{"compound": "C2H8N6NiS2", "space_group": "P21/c", "system": "at 1 GPa", "method": "r2SCAN+rVV10", "cell length a [Å]": 9.213, "lattice parameter b [Å]": 6.712, "lattice parameter c [Å]": 5.764, "density ρ [g/cm3]": 2.246, "mean nearest-neighbour distance [Å]": 1.205, "shortest S nearest-neighbour distance [Å]": 1.761, "lab value": "C2H8N6NiS2 (P21/c): a = 9.381, c = 6.057 Å (293 K, X-ray diffraction, on the paper's own axes)"}